Benchmark for BaAgP (P63/mmc)

### Lattice constant c
| source | value | notes |
|---|---|---|
| GGA-PBEsol | 8.842 Å | calculated |
| r²SCAN | 8.947 Å | calculated |
| HSE | 8.921 Å | calculated |
| expt. | 8.828 Å | diffraction |

### Lattice constant a
| source | value | notes |
|---|---|---|
| HSE | 4.505 Å | calculated |
| r²SCAN | 4.497 Å | calculated |
| GGA-PBEsol | 4.428 Å | calculated |
| expt. | 4.496 Å | diffraction |

### Volume
| source | value | notes |
|---|---|---|
| r2SCAN+rVV10 | 25.71 Å³/atom | calculated |
| PET-OMAD-S (machine-learned potential) | 25.19 Å³/atom | calculated |
| TM | 25.34 Å³/atom | calculated |
| MACE-MPA-0 (machine-learned potential) | 26.32 Å³/atom | calculated |
| GGA-PBEsol | 25.04 Å³/atom | calculated |
| AFQMC on the volume (with the RPA's size correction) | 25.64 Å³/atom | calculated |
| r²SCAN | 26.17 Å³/atom | calculated |
| r2SCAN+SOC | 26.15 Å³/atom | calculated |
| HSEsol | 25.23 Å³/atom | calculated |
| GGA-PBE | 26.46 Å³/atom | calculated |
| HSE | 26.16 Å³/atom | calculated |
| PBEsol+D3(BJ) | 24.03 Å³/atom | calculated |
| revTPSS | 25.61 Å³/atom | calculated |
| LDA | 24.4 Å³/atom | calculated |
| expt. | 25.76 Å³/atom | diffraction |